Simulation summary

Formula  Symmetry  Case  Functional  Remark  Result  experiment
IrPtO$_4$  P$\bar{3}$m1  Cl replacing O (next to 3 Pt), 25% Cl-doped, under -1.6% (0001) epitaxial strain  r²SCAN  -  electronic DOS in a window of about ±0.4 eV centered on the Fermi energy 0.862 states/eV per atom  -
Sn$_3$SSe$_5$  Cm  -  PET-OMAD-S+D3(BJ) (machine-learned potential)  -  bulk elastic modulus 46 GPa  -
HfTe2  -  neutral Te-on-Hf antisite in a sheet, 36-atom cell, Te-rich  GGA-PBEsol  -  formation enthalpy 0.91 eV  -
alpha-Fe (110) surface  -  13.8 Å thick  GGA-PBEsol  -  surface energy per unit area 2.91 J/m²  Fe (bcc, Im-3m): mean surface energy 2.1 J/m²
IrCo (11$\bar{2}$0) surface  R$\bar{3}$m  8.0 Å thick  WC  not the ground state  total magnetic moment per atom 0.91 Bohr magnetons per atom  -
ordered Hf$_{0.5}$Zr$_{0.5}$O$_2$  I$\bar{4}$m2  -  GGA-PBE  -  lattice parameter along the a axis 4.018 angstrom; unit cell dimension c 10.68 angstrom; mass per unit volume 6.428 g/cm³; average nearest-neighbor distance ⟨d$_{NN}$⟩ 2.075 angstrom; average distance d$_{avg}$ from Zr to the 6 nearest atoms 2.110 angstrom  -
Y$_3$TiO$_6$  R3  -  GGA-PBEsol  -  total magnetic moment per atom 0.10 Bohr magnetons per atom  -
Zn$_2$PBr  R3m  2D sheet, 1 layer thick  PBE+D3(BJ)  -  formation energy -0.35 eV per atom  -
FeCoP  Pnma  -  GGA-PBEsol  -  total magnetic moment per atom 0.65 Bohr magnetons per atom  -
MgMnS$_2$ (010) surface  Cm  3.6 Å thick  GGA-PBE  not the ground state  total magnetic moment per atom 1.25 Bohr magnetons per atom  -
ordered W$_{0.25}$Mo$_{0.75}$S$_{1.75}$Se$_{0.25}$  P3m1  neutral Mo on the W site, 48-atom host supercell  PBE+D3(BJ)  -  average outward displacement of the defect's nearest neighbors -0.001 angstrom; largest displacement magnitude among host-lattice atoms 0.006 angstrom  -
ordered In$_{0.4}$Ga$_{0.2}$Al$_{0.4}$P$_{0.4}$As$_{0.6}$  Pm  -  PBE+D2  doubtful: it includes the strain energy of another functional's geometry  formation energy -0.26 eV per atom  -
GeSi$_2$N$_4$  Pm  neutral missing Ge atom (site 1 of 2), 28-atom host supercell  HSE  -  computed occupied-unoccupied gap 0.939 eV; max. atomic spin moment m$_s$ 0.613 Bohr magnetons  -
ordered Sc$_{0.5}$In$_{0.5}$N  C2/m  -  GGA-PBEsol  without LO-TO splitting  highest phonon wavenumber at q = 0 (without LO–TO splitting) 582 cm⁻¹  -
PdZnAl$_4$  I422  Ga replacing Zn, 1 out of 4  PET-MAD-S 1.6 (machine-learned potential)  -  ΔE$_{sub}$ 0.13 eV  -
PbS  P6$_3$mc  Cl replacing S, 1 out of 18  DFT-LDA  -  computed occupied-unoccupied gap 0.000 eV  -
Sn$_2$PbS$_3$ (10$\bar{1}$0) surface  P$\bar{3}$m1  14.5 Å thick  GGA-PBEsol  -  IP 4.74 eV  -
baddeleyite-type TiO$_2$  P2$_1$/c  -  GGA-PBEsol  -  computed band-gap energy 2.24 eV  TiO2 (phase not stated): band gap 3.2 eV
GeSb$_2$SeTe$_3$  R3m  -  DFT-LDA  doubtful: it includes the strain energy of another functional's geometry  formation energy -0.13 eV per atom  -
ordered Ga$_{0.2}$Al$_{0.8}$P$_{0.6}$As$_{0.4}$ (11$\bar{2}$0) surface  R3m  7.9 Å thick  WC  -  electron affinity 4.27 eV  -
SiO$_2$  Pna2$_1$  -  GGA-PBEsol  -  cell volume per atom 15.2 Å³/atom  SiO2 (P3121): volume 12.62 Å³/atom (diffraction)
GeSi3C3Sn  R3m  (11-20) surface, 8.4 Å film  GGA-PBE  doubtful: it includes the strain energy of another functional's geometry  surface energy per unit area 0.92 J/m²  -
Cs  -  (110)-oriented film, thickness: approx. 8 Å  r2SCAN+D3(BJ)  -  electronic DOS in a window of about ±0.2 eV centered on the Fermi energy 1.092 states/eV per atom  -
W$_2$Mo (10$\bar{1}$0) surface  P$\bar{3}$m1  15.4 Å thick  r²SCAN  -  electronic DOS in a window of about ±0.2 eV centered on the Fermi energy 0.544 states/eV per atom  -
Na3Li5Se4  P-43m  -  r2SCAN+D3(BJ)  -  formation energy -1.34 eV per atom  -
ferroelectric LiNbO3  R3c  (11-20) surface, 5.2 Å film  GGA-PBE  -  IP 6.74 eV  -
graphite (C)  P6$_3$/mmc  neutral single vacancy (site 1 of 2), 48-atom supercell at +3% equibiaxial strain parallel to (0001), pure elements as reservoirs  GGA-PBEsol  doubtful: it includes the strain energy of another functional's geometry  formation enthalpy 8.40 eV  -
InGaPSb  P3m1  (11-20) surface, 4.2 Å film  GGA-PBEsol  -  electron affinity 3.91 eV  -
zinc blende CdS (110) surface  F$\bar{4}$3m  12.6 Å thick  vdW-DF-cx  -  computed E$_g$ (direct) 1.379 eV  bulk CdS (zincblende, F-43m): band gap 2.4 eV (300 K, direct)
ordered Hf$_{0.5}$Zr$_{0.5}$C  P4/mmm  neutral Zr on the Hf site, 32-atom host supercell  GGA-PBE  -  electronic DOS in a window of about ±0.4 eV centered on the Fermi energy 0.144 states/eV per atom  -
GeSi$_2$  Cm  neutral Li interstitial defect, germanium-rich, 36 atoms/cell  GGA-PBE  doubtful: it includes the strain energy of another functional's geometry  formation enthalpy 0.30 eV  -
PbZnO2  P21/m  (010) surface, 9.2 Å film  r²SCAN  -  average nearest-neighbor distance ⟨d$_{NN}$⟩ 1.966 angstrom; vertical distance between the film's topmost and bottommost nuclei 6.857 angstrom; minimum interatomic distance 1.793 angstrom  -